| Crystal | Symmetry | System | Method | Result | experiment |
|---|---|---|---|---|---|
| cubic magnesium telluride (MgTe) | F-43m, #216 | P_Mg defect, 1/16 substitution | PBEsol0 | calculated widest gap in the density of states around EF 1.964 eV; calculated E_gap (HOMO-LUMO) 1.964 eV; total spin magnetic moment of the cell 1 μ_B; largest local spin magnetic moment μ_spin 0.282 μ_B | undoped MgTe (F-43m): band gap = 3.6 eV |
| half-Heusler TiRhSb | F-43m | - | BEEF-vdW | calculated Eg 0.7 eV | - |